wolframite InO4Ta, ε_biax = +0.5% in the (001) plane by PET-OMat-S (machine-learned potential) → cell volume per atom 13 Å³ per atom [measured: unstrained InO4Ta (P2/c): volume 11.98 Å³/atom (diffraction)]
lapieite (CuNiS3Sb), ε_biax = +1% in the (001) plane by PBEsol → calculated lowest direct bandgap 0.253 eV
CuGe2O5 in P-1 by PBEsol → cell volume per atom 10 Å³ per atom
CuGaNi2 in P4/mmm, No. 123 by PBEsol → C33 241.5 GPa, C44 126.0 GPa, Poisson's ratio (Voigt–Reuss–Hill average) 0.309, v_L (polycrystal) 5.707 km/s, shear sound speed (polycrystalline) 3.000 km/s, Debye temperature Θ_D from the average sound velocity 445.8 K